Computed values

We ran DFT (PBEsol) on ZrTi3O8 [P-4m2] and found that its mean atomic volume is 12.1 Å^3/atom.

We ran DFT (PBEsol) on Hg5Se4Te [I-4m2] and found that its heat of formation is -0.18 eV atom⁻¹.

When BaNi2P2O8 [R-3, rhombohedral] is calculated with revPBE, the theoretical E_g (direct) is 1.696 eV.

We ran DFT (PBEsol) on CuCo [R-3m, rhombohedral] (with the lattice vectors of RhCo) and found that its theoretical band-gap energy is 0.00 eV.

When KTlCr2F6 [Fm-3m, cubic] is calculated with AM05, the mean atomic volume is 14.4 Å^3/atom.

When InGaAl2N4 [Pm, monoclinic] is calculated with mBJ, the theoretical band-gap energy is 2.58 eV.

When wurtzite GaSb (under 0.5 GPa pressure) is calculated with DFT (LDA), the theoretical band-gap energy is 0.00 eV. Experiment gives GaSb (P63mc) a band gap of 0.84 eV (nanostructure, monochromated valence EELS onset).

When ZrTi3Mo4Si8 [C2] is calculated with MACE-MPA-0 (machine-learned potential) (remark: doubtful: it relaxed to a cell whose proportions differ from the given one's by over 8%), the mean atomic volume is 15.7 Å^3/atom.

We ran DFT (PBE) on HfSiC2 [P63mc, hexagonal] (biaxially strained by +1.5% in the (0001) plane, cell otherwise fixed) and found that its theoretical E_g (direct) is 1.136 eV.

We ran MACE-MPA-0 (machine-learned potential) on PbNbO3 [Pm-3m] and found that its v_L (polycrystal) is 5.357 km s⁻¹, its polycrystalline shear wave velocity is 2.370 km s⁻¹ and its θ_D from the mean sound velocity is 330.9 K.

We ran MACE-MPA-0+D3(BJ) (machine-learned potential) on MgSnN2 [P3m1, trigonal] ((0001) in-plane biaxial strain of -1%) and found that its lowest Γ-point phonon frequency excluding acoustic modes (imaginary reported as negative) is 114.1 1/cm.

When WSn3S8 [R-3m, rhombohedral] ((0001) in-plane biaxial strain of -0.8%) is calculated with DFT (PBE), the cell parameter a is 7.446 Å, the lattice parameter c is 17.92 Å, the density is 4.610 g/cm3, the mean nearest-neighbor separation is 2.507 Å, the shortest W–X distance (X in the first shell) is 2.423 Å and the longest W bond length in the first coordination shell is 2.423 Å.

We ran DFT (r2SCAN) on ZrWSi2 [Pmmm, orthorhombic] and found that its density of electronic states g(E) within roughly 0.2 eV on either side of the Fermi level is 0.518 states/eV per atom and its avg. Fermi velocity v_F is 5.737 10⁵ m/s.

We ran PET-OMat-S (machine-learned potential) on FePdNi2 [Pmm2, orthorhombic] and found that its lowest Γ-point phonon frequency excluding acoustic modes (imaginary reported as negative) is 118.4 1/cm.

We ran PET-MAD-S 1.6 (machine-learned potential) on Hf3N2O3 [Cmcm, orthorhombic] (-2.25% uniaxial strain parallel to [100]) and found that its mean atomic volume is 13.9 Å^3/atom.

When Pb2SSe [R-3m, rhombohedral] is calculated with revTPSS (remark: doubtful: it includes the strain energy of another functional's geometry), the energy per atom referenced to the Amm2 structure is -29.48 meV atom⁻¹.

We ran PET-MAD-S 1.6 (machine-learned potential) on BaSrZrSnO6 [F-43m, cubic] ((001) in-plane biaxial strain of +1%) and found that its E_strain is 3.017 meV atom⁻¹ and its mean in-plane stress (negative in compression) is 3.361 GPa.

When Mo2SSe3 [P-6m2, hexagonal] ((0001) in-plane biaxial strain of +1.5%) is calculated with HSE06@PBE, the theoretical E_g (direct) is 1.320 eV.

We ran DFT (LDA) on Mg6O5S [P2/m, monoclinic] (-2.25% uniaxial strain parallel to [010]) (remark: doubtful) and found that its orientationally averaged effective hole mass (harmonic average) is 0.516 m0.

When an atomically thin sheet of GeBiSbS4 is calculated with MS2 (remark: doubtful), the VBM depth below vacuum is 6.12 eV.

We ran LAK on Ag5InAsO6 [P312, trigonal] and found that its density of electronic states g(E) within roughly 0.4 eV on either side of the Fermi level is 0.133 states/eV per atom.

We ran MACE-MPA-0 (machine-learned potential) on Co3Pd2Si10 [C2/m, monoclinic] and found that its c44 is 56.79 GPa, its Poisson's ratio ν_H in the Hill approximation is 0.368, its v_L (polycrystal) is 6.776 km s⁻¹, its polycrystalline shear wave velocity is 3.096 km s⁻¹ and its θ_D from the mean sound velocity is 429.0 K.

We ran DFT (PBE) on CoS2 [Pa-3, cubic] (spin-paired calculation) (remark: doubtful: it includes the strain energy of another functional's geometry) and found that its energy difference ΔE relative to the calculation started from ferromagnetic (FM) order is 32.10 meV per Co atom.

When Nb3GeO8 [P4/mmm, tetragonal] is calculated with MACE-MPA-0 (machine-learned potential), the mean atomic volume is 11.2 Å^3/atom.

We ran DFT (PBEsol) on rock-salt InN (with the lattice vectors of ZrN) and found that its theoretical E_g (direct) is 1.465 eV. Experiment gives unstrained InN (P63mc) a band gap of 0.7 eV (photoluminescence).

When HfZr3S8 [P-43m, cubic] is calculated with HSE06@PBE, the theoretical E_g (direct) is 2.110 eV.

When HgSO4 [F-43m, cubic] is calculated with DFT (LDA), the m_e* is 0.44 m0.

When Al2PSb [R3m, rhombohedral] (under 8 GPa pressure) is calculated with DFT (PBEsol) (remark: doubtful: the gap is so narrow that the bands may be crossed or inverted), the theoretical band-gap energy is 0.03 eV.

When Zn6S5Te [Cm, monoclinic] (-2% uniaxial strain parallel to [100]) is calculated with Stillinger-Weber (force field), the E_strain is 2.366 meV atom⁻¹ and the stress along the uniaxial loading direction (positive for tension) is -1.764 GPa.

When Rb6Cr2O7 [P21/c, monoclinic] is calculated with DFT (r2SCAN), the maximum local spin moment is 1.800 μ_B.

We ran PET-OMat-S (machine-learned potential) on BaCaTi2O6 [Pm, monoclinic] (under 8 GPa pressure) and found that its mean atomic volume is 12.0 Å^3/atom.

When CdMnS2 [Cm, monoclinic] is calculated with DFT (PBEsol), the orientationally averaged effective hole mass (harmonic average) is 0.262 m0 and the maximum local spin moment is 4.267 μ_B.